Computed values

Calculations on 27R-SiC (R3m) (+1% uniaxial strain along [1-100]) with DFT-PBEsol yield an atomic volume of 10.4 Å³ per atom. When unstrained SiC (27-layer polytype, R3m) is measured, the volume is 10.34 Å³/atom (diffraction). Calculations on Al1 In5 N6 (R3) (-3.6% biaxial strain in the (0001) plane) with GFN1-xTB (tight binding) yield a strain energy Es of 20.16 meV atom⁻¹ and a direction-averaged in-plane stress σip (positive for tension) of -5.656 GPa. With DFT-PBE, we obtain for Mg1 O2 Sn1 (P4_2mc) a theoretical band gap of 1.30 eV. With SCAN, we obtain for S4 Se4 Sn3 Ti1 (Cm) (-1.5% uniaxial strain along [100]) a theoretical band gap of 0.26 eV.